[HSE] InGaPSb [P3m1]: lattice constant a = 4.243 Å, lattice constant c = 6.985 Å, density = 5.142 g/cm³, mean distance to the nearest neighbour = 2.493 Å, shortest distance from In to its first shell of neighbours = 2.585 Å, longest distance from In to its first shell of neighbours = 2.831 Å
[GGA-PBEsol] InAl4N5 [R-3m], at 12 GPa: volume = 8.7 Å³/atom
[DFT-LDA] At2Cl2Cs2Pb [I4/mmm, no. 139]: hole mass (harmonic mean over directions) = 0.375 m_e, shear modulus (Hill average) = 5.64 GPa, Young's modulus (Hill average) = 15.43 GPa, elastic constant C11 = 47.88 GPa, elastic constant C12 = 10.66 GPa
[SOGGA11] As2HfRh2Ti [P-4m2, no. 115]: highest zone-centre vibration of the computed cell = 268.3 cm⁻¹, energy of mixing from TiRhAs and HfRhAs in the F-43m structure = 8.321 meV/atom
[BEEF-vdW] AsCaP3Pd2 [Imm2, no. 44], biaxially strained by +1.2% in the (001) plane (remark: without LO-TO splitting): top optical phonon = 467 cm-1
[HSE06+D3] S5SeZr3 [R3, no. 146], biaxially strained by -1% in the (0001) plane: calculated band gap = 1.56 eV
[r²SCAN] SiTi3 [Pm-3n, no. 223]: lowest optical phonon at the zone centre (negative if imaginary) = 170.9 cm⁻¹
[revPBE0] Cs3RbPd2Te4 [C2], at 4 GPa: calculated smallest direct gap = 2.128 eV
[HSE] Co2Si3V [P-4m2, no. 115]: volume = 12.7 Å³/atom
[TASK] BaN2Zr [I-42d, no. 122]: hole mass (harmonic mean over directions) = 0.983 m_e
[AM05] Au3O2 [R-3m, no. 166]: volume = 16.0 Å³/atom
[GGA-PBEsol] AgNi4Sb [C2/m, no. 12]: volume = 12.8 Å³/atom
[r²SCAN] CsScSe2 [R-3m, no. 166]: volume = 29.4 Å³/atom
[PET-OMAD-S (machine-learned potential)] Al2CdGaZn [I4mm, no. 107]: bulk modulus = 64 GPa
[GGA-PBEsol] AgBa2Sb [R3m, no. 160]: energy of formation = -0.55 eV/atom
[r²SCAN] IOTl3 [Pm-3m, no. 221] (remark: doubtful): lowest optical phonon at the zone centre (negative if imaginary) = -333.9 cm⁻¹
[GGA-PBEsol] BeS2Se2Zn3 [Amm2, no. 38]: transverse speed of sound in a polycrystal = 2.791 km/s, elastic Debye temperature = 345.3 K
[HSE] SeZr2 [P63/mmc, no. 194], biaxially strained by +1.5% in the (11-20) plane: density of states within about 0.2 eV of the Fermi level = 0.422 states/eV per atom, energy relative to the unstrained cell = 6.381 meV/atom, mean in-plane stress, positive in tension = 3.295 GPa
[r²SCAN] alpha-O5V2 [Pmmn, no. 59], biaxially strained by -3% in the (100) plane: energy relative to the unstrained cell = 9.185 meV/atom, mean in-plane stress, positive in tension = -4.130 GPa
[r²SCAN] VZn2Ga [P4/mmm]: energy of formation = -0.17 eV/atom
[GGA-PBEsol] CNNb2Ta2 [P3m1, no. 156], biaxially strained by +1% in the (11-20) plane: density of states within about 0.2 eV of the Fermi level = 0.383 states/eV per atom, energy relative to the unstrained cell = 4.211 meV/atom, mean in-plane stress, positive in tension = 4.920 GPa
[r²SCAN] MgO4Os [Pnc2, no. 30] (remark: doubtful): lattice constant c = 5.554 Å
[PET-OMAD-S (machine-learned potential)] hexagonal close-packed Rh, external pressure of 4 GPa: volume = 13.3 Å³/atom; vs observed: Rh (Fm-3m) at ambient pressure: volume 13.75 Å³/atom (diffraction)
[HSE] Ta3W2Zr [P4/mmm, no. 123], cell parameters taken from Ta3NbW2: lowest optical phonon at the zone centre (negative if imaginary) = 56.19 cm⁻¹